How well do first-principles methods describe C14H10N4O4 (P-1)?

Volume: calculated: HSE06+D3 10.52 Å³/atom; rVV10 10.16 Å³/atom; HSE06+D3(BJ) 10.55 Å³/atom; PET-MAD-S 1.6+D3(BJ) (machine-learned potential) 10.29 Å³/atom; r2SCAN+D3(BJ) 10.12 Å³/atom; r2SCAN+rVV10 9.96 Å³/atom; r2SCAN+D3(BJ)-ATM 10.22 Å³/atom | expt.: 10.53 Å³/atom (298 K, diffraction)